Calculated properties

AlCY (#63) / optB86b-vdW / volume 16.2 Å³ per atom
Al₉Co₂Sr (#191) / r²SCAN / volume 17.3 Å³ per atom
As₂BeGe (#122) / r²SCAN / volume 19.8 Å³ per atom
MnSn(PO4)2 (C2/m) / r²SCAN+U / volume 12.0 Å³ per atom
Ti6GaSb (Pm-3) / GGA-PBEsol / volume 16.4 Å³ per atom
C₃N₂Ti₈ (#166) / r²SCAN / volume 11.9 Å³ per atom
CaMn₂O₆Sn (#146) / HSE / volume 11.6 Å³ per atom
Ca10(PO4)6Se (P-3) / r²SCAN / volume 13.0 Å³ per atom; vs lab value: volume 13.04 Å³/atom (diffraction)
AgCs₂F₄ (#64) / r²SCAN / volume 21.2 Å³ per atom; vs lab value: AgCs2F4 (I4/mmm): volume 21.27 Å³/atom (diffraction)
AsS₆Sb₃ (#26) / r²SCAN+rVV10 / volume 24.0 Å³ per atom
AgIn3P2Se2 (P-4m2) / r²SCAN+rVV10 / volume 26.5 Å³ per atom
Bi₃Cu₂O₁₄Sb₃ (#166) / r²SCAN / volume 12.7 Å³ per atom
Au₄MgPd (#12) / r²SCAN / volume 16.9 Å³ per atom
B₂Cr₅Ge (#140) / GGA-PBEsol / volume 10.1 Å³ per atom
Bi₂MnZr₆ (#189) / r²SCAN / volume 22.7 Å³ per atom
disodium selenide (#194) / r²SCAN / volume 22.6 Å³ per atom; vs lab value: Na2Se (Fm-3m): volume 26.31 Å³/atom (diffraction)
K₂P₂S₆ (#71) / r²SCAN / volume 26.5 Å³ per atom
CuF₆V (#2) / r²SCAN+U / volume 12.2 Å³ per atom
AlW (#129) / r²SCAN / volume 15.3 Å³ per atom
tetragonal potassium trifluorochromate(II) / r²SCAN+U / volume 14.7 Å³ per atom; vs lab value: volume 14.69 Å³/atom (diffraction)
Gd₃O₆Y (#148) / HSE / volume 15.6 Å³ per atom
FeNi5 (C2/m) / r²SCAN / volume 10.7 Å³ per atom
rock salt stannous telluride (#225) / r²SCAN+rVV10 / volume 31.7 Å³ per atom; vs lab value: volume 31.11 Å³/atom (diffraction)
Mo2O3 (R-3c) / r²SCAN+U / volume 12.0 Å³ per atom